Task: estimate the PET-MAD-S 1.6 (machine-learned potential) result for CuInSn2P4 (space group I-4).
Answer: bulk modulus K 68 GPa

Task: estimate the SevenNet-0 (machine-learned potential) result for PbZnSeTe (space group R3m) (remark: doubtful: the cell is unstable against strain in DFT).
Answer: bulk modulus K 32 GPa

Task: estimate the PET-OMAD-S (machine-learned potential) result for CaMg2As2 (space group P-3m1).
Answer: bulk modulus K 51 GPa

Q: What does SevenNet-l3i5 (machine-learned potential) give for ordered HgS0.875Se0.125 (space group P3m1)?
A: The bulk modulus K is 48 GPa.

Task: estimate the PBE result for B3PAsSb (space group P3m1).
Answer: bulk modulus K 125 GPa

Task: estimate the PBEsol result for LuBi2O4Cl (space group P4/mmm).
Answer: bulk modulus K 79 GPa

Task: estimate the PBEsol result for ordered Mg0.2Hg0.8S (space group I-4m2).
Answer: bulk modulus K 59 GPa

Q: What does MACE-MPA-0 (machine-learned potential) give for CoMn3Te4 (space group C2/m)?
A: The bulk modulus K is 40 GPa.

Q: What does PBE give for Zr3Sn3N8 (space group P-6)?
A: The bulk modulus K is 106 GPa.

Q: What does PBEsol give for MoOs2Al (space group Fm-3m)?
A: The bulk modulus K is 298 GPa.

Q: What does rigid-ion Morse (force field) give for rock-salt ZnO (space group Fm-3m)?
A: The bulk modulus K is 191 GPa.
As measured, it has a bulk modulus of 194 GPa (powder, 300 K, high-pressure X-ray diffraction).

Task: estimate the PET-MAD-S 1.6 (machine-learned potential) result for ordered Sn0.5Ge0.25Si0.25 (space group P3m1).
Answer: bulk modulus K 54 GPa

Task: estimate the LDA result for ordered Mg0.5Zn0.5Cl2 (space group P-4m2).
Answer: bulk modulus K 34 GPa

Task: estimate the PBE result for LiCaGaAs2 (space group P3m1).
Answer: bulk modulus K 44 GPa

Task: estimate the MACE-MPA-0 (machine-learned potential) result for ZrTiV2N4 (space group P2/m).
Answer: bulk modulus K 244 GPa

Q: What does PET-OMAD-S+D3(BJ) (machine-learned potential) give for BiGa2AlN4 (space group Pm)?
A: The bulk modulus K is 153 GPa.

Q: What does PBE give for MgSnS2 (space group P4/mmm) (lattice parameters set to MgSnSe2 values)?
A: The bulk modulus K is 34 GPa.

Task: estimate the MACE-MPA-0 (machine-learned potential) result for Ga3NAs2 (space group P3m1).
Answer: bulk modulus K 71 GPa

Q: What does LDA give for Cd2MgSe3 (space group P3m1)?
A: The bulk modulus K is 59 GPa.

Q: What does PET-OMat-S (machine-learned potential) give for Ir3NiSi4 (space group R3)?
A: The bulk modulus K is 220 GPa.

Q: What does PET-OMat-S (machine-learned potential) give for MgAgP (space group P-62m)?
A: The bulk modulus K is 79 GPa.

Task: estimate the MACE-MPA-0 (machine-learned potential) result for CuAu-ordered Ga0.5Al0.5N.
Answer: bulk modulus K 171 GPa

Q: What does PET-OMat-S (machine-learned potential) give for Ti4RhAl7 (space group Pmmm)?
A: The bulk modulus K is 115 GPa.

Task: estimate the PET-OMat-S (machine-learned potential) result for VFeGe (space group P-62m).
Answer: bulk modulus K 157 GPa

Q: What does MACE-MPA-0 (machine-learned potential) give for Zn4HfSiO8 (space group I-4)?
A: The bulk modulus K is 103 GPa.

Q: What does SevenNet-l3i5 (machine-learned potential) give for HfSnSi2O8 (space group I-4m2)?
A: The bulk modulus K is 201 GPa.

Task: estimate the PET-OMat-S (machine-learned potential) result for TiAgAl2 (space group P4/mmm).
Answer: bulk modulus K 105 GPa

Task: estimate the r²SCAN result for NaBiTi2O6 (space group P4mm).
Answer: bulk modulus K 74 GPa

Task: estimate the MACE-MPA-0 (machine-learned potential) result for SnGe2SiO8 (space group C2/m).
Answer: bulk modulus K 212 GPa

Task: estimate the MACE-MPA-0 (machine-learned potential) result for VIr2NbO8 (space group Imm2) (remark: doubtful: it relaxed to a cell whose proportions differ from the given one's by over 8%).
Answer: bulk modulus K 225 GPa

Task: estimate the PET-OMAD-S (machine-learned potential) result for Al7As6Sb (space group R3m).
Answer: bulk modulus K 64 GPa

Q: What does LDA give for InGaN2 (space group P3m1)?
A: The bulk modulus K is 167 GPa.